First-principles data

[sX-LDA] ordered Ga0.5Al0.5P0.5As0.5 [Pmm2]: computed lowest direct band-gap energy E_dir = 1.768 eV
[r2SCAN] In4GaB2P7 [Imm2], +2% biaxial strain in the (010) plane: computed lowest direct band-gap energy E_dir = 0.565 eV
[HSE03] UCu2P2O10 [C2/m]: computed lowest direct band-gap energy E_dir = 3.709 eV, maximum site-projected spin moment = 0.785 μB
[HSE06+D3] C10H8N2 [P21/c], at 1.5 GPa: computed lowest direct band-gap energy E_dir = 4.035 eV
[HSE06] CsKSeF6 [P312]: computed lowest direct band-gap energy E_dir = 5.863 eV, median photon energy of the optical transitions = 11.61 eV
[HSE06] NaNbWO6 [P-42_1m], -0.5% biaxial strain in the (001) plane: computed lowest direct band-gap energy E_dir = 3.921 eV, strain energy = 0.660 meV/atom, direction-averaged in-plane stress σip (positive for tension) = -1.457 GPa
[BEEF-vdW] Cs2YScSe4 [P-3m1], +3.6% biaxial strain in the (11-20) plane: computed lowest direct band-gap energy E_dir = 1.847 eV
[PBEsol] aluminum hydride [R-3c]: computed lowest direct band-gap energy E_dir = 2.537 eV [experiment: optical gap 3.72 eV (powder, UV-vis diffuse reflectance absorption edge)]
[B1WC] ordered Cd0.5Zn0.5S0.25Te0.75 [R3m], on the lattice of Hg2Zn2STe3: computed lowest direct band-gap energy E_dir = 0.918 eV
[LDA] AgAsF4 [Pmn2_1]: computed lowest direct band-gap energy E_dir = 2.308 eV
[r²SCAN+D3(BJ)] C2N2Se [Cmce], at 2 GPa: computed lowest direct band-gap energy E_dir = 3.642 eV
[LDA] Ba4O2TeSe [Amm2], on the lattice of Sr4O2TeSe: computed lowest direct band-gap energy E_dir = 1.331 eV